First-principles data

HSE06 hybrid DFT run on AsBi2In4P in #82, +1.5% biaxial strain parallel to (001), zero out-of-plane strain finished: strain energy = 3.686 meV/atom, average in-plane stress (tensile positive) = 1.166 GPa
r2SCAN meta-GGA run on LiNaSc2Te4 in #82 finished: mass density = 3.595 g/cm³, ⟨d_NN⟩ = 2.832 Å, lattice parameter a = 6.798 Å, c-axis length = 12.60 Å, mean distance between the scandium site and the 4 closest atoms = 2.789 Å
DFT-LDA run on Br2FrK2ORb in #107 finished: effective mass of electrons = 0.32 m_e
PET-OMAD-S (machine-learned potential) run on Mo2C (dimolybdenum carbide) in #166 finished: minimum optical phonon frequency ω_min at the Γ point (imaginary modes negative) = 157.5 cm-1
HSE06 hybrid DFT run on BaZn2 in #191 finished: cell volume per atom = 29.5 Å³/atom
PET-OMat-S (machine-learned potential) run on Mo2Cr3Fe in R-3m, +3% uniaxial strain along [11-20] finished: cell volume per atom = 13.0 Å³/atom
GGA-PBEsol run on K2LiNbO4 in #82 (remark: doubtful) finished: hole effective mass (harmonic mean over directions) = 5.199 m_e
GGA-PBEsol run on ZrTiRu2N4 in Pmmm finished: theoretical bandgap = 0.00 eV
GGA-PBEsol run on Ruddlesden–Popper O7Sr3Ti2 in #139 finished: E_f = -3.23 eV per atom
DD-RSH-CAM run on MgAl2O4 (magnesium aluminate) in #160 finished: theoretical direct gap E_g,dir = 8.738 eV
GW (G0W0 from r²SCAN) run on In2N5Sc2Y in #12 finished: theoretical direct gap E_g,dir = 2.499 eV
HSE06 hybrid DFT run on Ba2SrPbPt2O6 in Cm, -1.6% biaxial strain in the (010) plane (remark: doubtful) finished: theoretical direct gap E_g,dir = 2.537 eV
r2SCAN meta-GGA run on Co4GaY in #216 finished: lattice parameter a = 6.952 Å, mass density = 7.795 g/cm³, ⟨d_NN⟩ = 2.599 Å, minimum first-shell coordination distance d_min of Co = 2.458 Å, longest Co–X distance (X = first-shell neighbor) = 2.458 Å
HSE06 hybrid DFT run on Ba3CaO9Ru2 in #164 finished: cell volume per atom = 13.6 Å³/atom; vs measured: Ba3CaO9Ru2 (P63/mmc): volume = 14.64 Å³/atom (diffraction)
HSE06 hybrid DFT run on Au3Ge in Pm-3m (remark: doubtful) finished: average band velocity magnitude at E_F = 10.66 10⁵ m/s
GGA-PBEsol run on ZnAlSiN3 in P21 finished: transverse acoustic velocity v_T in polycrystalline form = 5.186 km s⁻¹, elastic-constant Debye temperature T_D = 787.4 K
GGA-PBEsol run on Lu4N2O3 in #12 finished: static dielectric constant κ = 20.1
HSE06+D3(BJ) run on GaInS3 in Cmc21 finished: theoretical bandgap = 2.85 eV; vs measured: GaInS3 (P61): band gap = 2.73 eV (imaging spectroscopic ellipsometry)
r2SCAN meta-GGA run on Nb2Ti6VZn3 in #65 finished: theoretical bandgap = 0.00 eV
GGA-PBEsol run on BiGaGe2Se5 in #8 finished: mass density = 5.808 g/cm³, ⟨d_NN⟩ = 2.515 Å, lattice parameter a = 12.17 Å, unit-cell edge length b = 5.659 Å, c-axis length = 9.077 Å, lattice angle β of the conventional cell = 131.5 degrees
r2SCAN meta-GGA run on Ta3Ti in #123 finished: mass density = 13.77 g/cm³, ⟨d_NN⟩ = 2.850 Å, lattice parameter a = 4.657 Å, c-axis length = 3.285 Å, mean distance between the tantalum site and the 8 closest atoms = 2.850 Å
GGA-PBEsol run on ordered Ge0.5Si0.5O2 in #109, uniaxial strain ∥ [110]: +1% (remark: without LO-TO splitting) finished: highest Γ-point phonon frequency = 873 cm-1
SevenNet-0 (machine-learned potential) run on monoclinic CaGe2O5 finished: cell volume per atom = 11.9 Å³/atom; vs measured: CaGe2O5 (P1): volume = 11.28 Å³/atom (diffraction)
GGA-PBEsol run on InAlPAs in P3m1 (remark: doubtful) finished: static dielectric constant κ = 12.7
r2SCAN meta-GGA run on AgLaNiZn in #160 finished: density of states within about 0.2 eV of the Fermi energy = 0.622 states/eV per atom, average band velocity magnitude at E_F = 4.477 10⁵ m/s
GGA-PBEsol run on Sr4PN3 in Cm finished: transverse acoustic velocity v_T in polycrystalline form = 2.392 km s⁻¹, elastic-constant Debye temperature T_D = 274.7 K
SevenNet-l3i5 (machine-learned potential) run on ScAgSSe in R3m finished: E_f = -1.18 eV per atom
r2SCAN meta-GGA run on AuZn4Zr in #191 finished: lattice parameter a = 4.283 Å, c-axis length = 6.026 Å, mass density = 9.534 g/cm³, ⟨d_NN⟩ = 2.614 Å
GGA-PBEsol run on Ag3Sn in #25 finished: directionally averaged bare plasma frequency = 7.282 eV, orientation-averaged ρλ product = 10.95 10⁻¹⁶ Ω m²
r²SCAN+SOC run on Nb3Ta4Mo in P4/mmm finished: theoretical bandgap = 0.00 eV
r2SCAN meta-GGA run on Ag3PS4 in Pmn21 finished: cell volume per atom = 21.5 Å³/atom; vs measured: volume = 21.32 Å³/atom (diffraction)
r2SCAN meta-GGA run on Ba2AgO2I in R-3m finished: E_f = -2.12 eV per atom